When platinum palladium silicide (PtPdSi2) [Pmn21, No. 31] is calculated with PET-OMat-S (machine-learned potential), the mean atomic volume is 15.2 Å³/atom.
We ran PET-OMat-S (machine-learned potential) on the Nb-Ru-Rh-Co compound NbRuRhCo [Pmmm, No. 47] (+4.5% biaxial strain in the (001) plane) and found that its mean atomic volume is 14.6 Å³/atom.
We ran PBEsol on the Ta-W compound Ta2W3 [Fmmm, No. 69] (-2% uniaxial strain along [100]) and found that its mean atomic volume is 16.3 Å³/atom.
We ran PET-OMAD-S+D3(BJ) (machine-learned potential) on InTe [P63/mmc] (-1.2% biaxial strain in the (0001) plane) and found that its mean atomic volume is 32.4 Å³/atom. Measurements on unstrained InTe (Fm-3m) find a volume of 29.22 Å³/atom (diffraction).
When trigonal SbI3 is calculated with MACE-MPA-0+D3(BJ) (machine-learned potential), the mean atomic volume is 39.7 Å³/atom. Experiment gives it a volume of 42.20 Å³/atom (diffraction).
We ran PBE on ordered Na0.75Li0.25S [P-6m2, No. 187] (-2% uniaxial strain along [0001]) and found that its mean atomic volume is 21.1 Å³/atom.
We ran PBE on the Pd-Ag-Sn compound PdAgSn8 [C222, No. 21] and found that its mean atomic volume is 26.3 Å³/atom.
We ran PBE+D3(BJ) on niobium platinum sulfide (NbPtS4) [P2/m, No. 10] and found that its mean atomic volume is 18.9 Å³/atom.